According to DFT-HSE06, Ag₄CuPd₃O₈ [C2/m] has a theoretical band gap of 0.00 eV.

At the DFT-HSE06 level, LaRu₂SnP [P4/nmm] shows a theoretical band gap of 0.00 eV.

According to r2SCAN+rVV10, RuSb₄ [C2/c] has a theoretical band gap of 0.00 eV.

At the DFT-HSE06 level, Na2Ca3PuO6 [C2/m] shows a theoretical band gap of 3.47 eV.

Experimentally, BaZnBi2 (I4/mmm) has a band gap of 0 eV (a metal, no gap). At the r2SCAN+rVV10 level, BaZnBi₂ [P4/nmm] shows a theoretical band gap of 0.00 eV.

According to DFT-HSE06, La₂SeF₄ [P4₂/mnm] has a theoretical band gap of 4.56 eV.

According to DFT-HSE06, CeMgInCl₆ [P3̄1c] has a theoretical band gap of 4.37 eV.

According to r2SCAN+U, BaAg₂PuCl₈ [P1̄] has a theoretical band gap of 0.45 eV.

Experimentally, Pb7Bi4Se13 (C2/m) has a band gap of 0.29 eV (monoclinic). According to DFT-HSE06, Pb₇Bi₄Se₁₃ [C2/m] has a theoretical band gap of 0.95 eV.

According to DFT-HSE06, ordered Hg₀.₅Cd₀.₅Te [P3m1] has a theoretical band gap of 0.61 eV.

At the DFT-HSE06 level, CaFeGe₂O₆ [P2₁/c] shows a theoretical band gap of 2.30 eV.

At the DFT-r2SCAN level, α-U₂N₃ shows a theoretical band gap of 0.00 eV.

According to DFT-HSE06, WN₂ [P6₄22] has a theoretical band gap of 1.61 eV.

According to DFT-HSE06, Ba4AgAuO [Cmcm] has a theoretical band gap of 0.00 eV.

According to DFT-r2SCAN, Cr₃RhS₆ [R3̄] has a theoretical band gap of 0.50 eV.

At the DFT-HSE06 level, GdRhI [P3̄m1] shows a theoretical band gap of 0.00 eV.